Simulation summary

ZrNbP$_2$ (space group P$\bar{6}$m2), at a pressure of 5 GPa / OFR2 / average volume per atom 17 Å³/atom
Nb$_2$MoIr$_3$Co$_6$ (space group Pmmm), -2.4% isotropic strain within the (001) plane / r²SCAN (remark: doubtful) / average volume per atom 13 Å³/atom
KH2PO4 (space group Fdd2) / MACE-MPA-0 (machine-learned potential) / average volume per atom 13 Å³/atom; vs measured: volume 11.85 Å³/atom (diffraction)
MoFe$_2$B$_4$ (space group Immm), -1% isotropic strain within the (001) plane / r²SCAN / average volume per atom 8 Å³/atom; vs measured: unstrained MoFe2B4 (Immm): volume 8.47 Å³/atom (diffraction)